Calculated properties

Cs16W7O29 in #6, pH: 7 | a Pourbaix diagram (r²SCAN, with tabulated energies of ions and oxides) | Pourbaix decomposition energy at pH 7 and 1.23 V 0.30 eV atom⁻¹ | fraction of non-O, non-H atoms dissolved or released as gas at pH 7 and 1.23 V 100 % | volume of O-bearing solid corrosion products normalized to the volume of material consumed (pH 7, 1.23 V) 0.0
Bi16Te23 in C2/m, pH: 7 | a Pourbaix diagram (r²SCAN+rVV10, with tabulated energies of ions and oxides) | Pourbaix decomposition energy at pH 7 and 1.23 V 3.33 eV atom⁻¹ | fraction of non-O, non-H atoms dissolved or released as gas at pH 7 and 1.23 V 38 % | volume of O-bearing solid corrosion products normalized to the volume of material consumed (pH 7, 1.23 V) 0.6